According to r2SCAN, InGa2PAs2 in P3m1 has a volume per atom of 24 Å³ per atom.

At the LDA level, wurtzite HgSe shows a volume per atom of 28 Å³ per atom. When HgSe (F-43m) is measured, the volume is 28.07 Å³/atom (diffraction).

According to PBEsol, Sc3AlO6 in Pm, No. 6 has a volume per atom of 11 Å³ per atom.

According to PBEsol, w-BN (+1% equibiaxial strain in (10-10)) has a volume per atom of 6 Å³ per atom. In the lab, unstrained BN (F-43m) shows a volume of 5.91 Å³/atom (diffraction).

According to LDA, Ga3Te in Fm-3m has a volume per atom of 21 Å³ per atom.

According to PBEsol+U, MgInAlO4 in R3m has a volume per atom of 11 Å³ per atom.

According to PBE, ordered InP0.5As0.5 in P-4m2, No. 115 has a volume per atom of 28 Å³ per atom.

At the PET-OMAD-S (machine-learned potential) level, Hf2Ti2CN3 in Pmm2 (-1.5% biaxial strain in the (010) plane) shows a volume per atom of 10 Å³ per atom.

According to PET-OMat-S (machine-learned potential), Fe5NiO8 in R-3m, No. 166 (remark: not the ground state) has a volume per atom of 11 Å³ per atom.

At the CHGNet 0.3.0 (machine-learned potential) level, Ru4Ir in P-3m1, No. 164 (-1% axial strain in the [0001] direction) shows a volume per atom of 14 Å³ per atom.

According to PET-OMat-S (machine-learned potential), W3GeSi5 in Cm, No. 8 (-1% equibiaxial strain in (010)) has a volume per atom of 14 Å³ per atom.

According to LDA, GaB3N2Sb2 in Pmm2 has a volume per atom of 15 Å³ per atom.

At the PET-OMAD-S (machine-learned potential) level, Y2Sc5N7 in R-3m shows a volume per atom of 12 Å³ per atom.

At the WC level, α-cristobalite SiO2 in P41212 shows a volume per atom of 15 Å³ per atom. When it is measured, the volume is 14.36 Å³/atom (301 K, diffraction).

At the PBEsol level, Sn2ZrGeS4Se4 in C2, No. 5 shows a volume per atom of 28 Å³ per atom.

According to PBE+D3, ordered In0.5Ga0.5S in P-3m1, No. 164 (-0.75% equibiaxial strain in (0001)) has a volume per atom of 24 Å³ per atom.

According to LDA, Si2GeSn in P-4m2 has a volume per atom of 24 Å³ per atom.

According to GFN1-xTB (tight binding), GeSi7 in Pm has a volume per atom of 22 Å³ per atom.

According to PET-OMat-S+D3(BJ) (machine-learned potential), Cd2Ta2O7 in Fd-3m has a volume per atom of 13 Å³ per atom. Measurements on it find a volume of 12.71 Å³/atom (diffraction).

At the rev-vdW-DF2 level, ordered Mg0.75Cd0.25O in Pm-3m, No. 221 shows a volume per atom of 11 Å³ per atom.

At the PBE level, hexagonal ZnTe in P6_3mc, No. 186 shows a volume per atom of 30 Å³ per atom. Experiment gives it a volume of 27.59 Å³/atom (diffraction).

According to PET-OMAD-S (machine-learned potential), cubic In2O3 (-3% equibiaxial strain in (001)) has a volume per atom of 13 Å³ per atom. As measured, unstrained In2O3 (Ia-3) has a volume of 12.94 Å³/atom (diffraction).

At the rev-vdW-DF2 level, SbB2N3 in P-6m2, No. 187 shows a volume per atom of 10 Å³ per atom.

According to PBE, SmMn6Sn4Ge2 in P6/mmm, No. 191 has a volume per atom of 17 Å³ per atom.